Simulation summary

PBE predicts that hexagonal GeSb2Te4 in R-3m has a ΔEf of 0.01 eV/atom. Measurements on it find a formation enthalpy of -79.14 kJ/mol (layered tetradymite-like, 298 K, silver-saturated, extrapolated from 455-505 K, EMF of galvanic cells).
GFN1-xTB (tight binding) predicts that Nb3 S7 Se1 W1 in P3m1, trigonal has a volume per atom of 16.6 Å3/atom.
PET-OMat-S (machine-learned potential) predicts that cubic barium titanate in Pm-3m, cubic (+1.2% biaxial strain in the (111) plane) has a volume per atom of 13.4 Å3/atom. Measurements on unstrained BaTiO3 (Pm-3m) find a volume of 12.86 Å³/atom (diffraction).
PBEsol gives Hf2 O6 Sn1 Sr1 in P4/mmm, tetragonal (remark: without LO-TO splitting) an ω_max(Γ) of 793 cm^-1.
MACE-MPA-0 (machine-learned potential) gives Ga3 In1 P2 Sb2 in Pm, monoclinic a ΔEf of -0.19 eV/atom.
PBEsol predicts that Cd3SeTe2 in Imm2 (-1.5% biaxial strain in the (010) plane) has a volume per atom of 31.3 Å3/atom.
PET-OMat-S (machine-learned potential) predicts that C2 Pb1 Si1 in P3m1, trigonal (-1.5% biaxial strain in the (10-10) plane, other dimensions held) has a lowest q = 0 optical phonon frequency ν_opt (minus sign if imaginary) of 130.6 cm^-1.
LDA gives O6 Ru1 Sr2 Zr1 in P4/mmm, tetragonal a DOS near EF (about ±0.2 eV) of 0.450 states/eV per atom and a largest local spin magnetic moment μ_spin of 0.000 Bohr magnetons.
SevenNet-0 (machine-learned potential) predicts that MoP (molybdenum phosphide) in P-6m2, hexagonal (+1% biaxial strain in the (0001) plane) has a volume per atom of 14.7 Å3/atom. As measured, unstrained MoP (P-6m2) has a volume of 14.35 Å³/atom (diffraction).
r2SCAN gives Se4 Ta1 V1 in P-6m2, hexagonal (-3% biaxial strain in the (0001) plane, other dimensions held) a DOS near EF (about ±0.2 eV) of 0.440 states/eV per atom, a spin polarization near the Fermi level of -0.01 % and a largest local spin magnetic moment μ_spin of 1.082 Bohr magnetons.
optB88-vdW gives SnGeSeTe in Pmn21 a ΔEf of -0.29 eV/atom.
LDA (VWN) gives Mo6AgS8 in R-3 a computed band gap Eg of 0.00 eV. Experiment gives it a band gap of 0 eV (Chevrel, a metal, no gap).
PBEsol gives C3 Ta5 in P63/mcm, hexagonal a lowest q = 0 optical phonon frequency ν_opt (minus sign if imaginary) of -241.8 cm^-1.
PBEsol gives TiSe in P63/mmc a volume per atom of 16.5 Å3/atom. In the lab, TiSe (P63/mmc) shows a volume of 17.06 Å³/atom (diffraction).
GFN1-xTB (tight binding) gives As1 In4 P2 Sb1 in R3m, rhombohedral (+0.8% biaxial strain in the (0001) plane) a volume per atom of 28.9 Å3/atom.
SevenNet-0 (machine-learned potential) gives a sheet of WS2 (-1% biaxial strain in its plane) a ΔE vs. the undeformed cell of 3.182 meV/atom and a mean in-plane stress (σxx + σyy)/2 (negative in compression) of -1.772 N/m.